When orthorhombic WAl in Cmmm is calculated with PET-MAD-S 1.6 (machine-learned potential), the cell volume per atom is 15 A^3/atom.
We ran GFN1-xTB (tight binding) on SnSi7 in Amm2 and found that its cell volume per atom is 23 A^3/atom.
When CdHgSTe in P3m1 (-1% biaxial strain in the (0001) plane) is calculated with Stillinger-Weber (force field), the cell volume per atom is 29 A^3/atom.
We ran DFT (PBEsol) on rhombohedral ScYAl2O6 in R32 and found that its cell volume per atom is 10 A^3/atom.
We ran DFT (PBEsol) on orthorhombic ordered Hf0.75Zr0.25Se2 in Amm2 and found that its cell volume per atom is 23 A^3/atom.
We ran DFT (PBEsol) on tetragonal GeSb2Se4 in I-4m2 (at 3 GPa) and found that its cell volume per atom is 24 A^3/atom.
Measurements on HgTe (F-43m) at ambient pressure find a volume of 34.01 Å³/atom (diffraction). We ran AM05 on wurtzite HgTe (at 0.5 GPa) and found that its cell volume per atom is 35 A^3/atom.
When monoclinic Be5Fe2Al4 in C2/m is calculated with DFT (PBE), the cell volume per atom is 11 A^3/atom.
We ran SevenNet-l3i5 (machine-learned potential) on hexagonal Na2PbSnO4 in P-6m2 (at 5 GPa) and found that its cell volume per atom is 15 A^3/atom.
We ran DFT (PBEsol) on orthorhombic Ni3Ag2CuSn2 in Pmm2 (+3% (001) biaxial strain) and found that its cell volume per atom is 15 A^3/atom.
In the lab, unstrained CdF2 (Fm-3m) shows a volume of 13.03 Å³/atom (diffraction). When cubic CdF2 (-3.6% (001) biaxial strain) is calculated with MACE-MPA-0 (machine-learned potential), the cell volume per atom is 13 A^3/atom.
We ran DFT (PBEsol) on orthorhombic TiPtSi in Pnma and found that its cell volume per atom is 15 A^3/atom.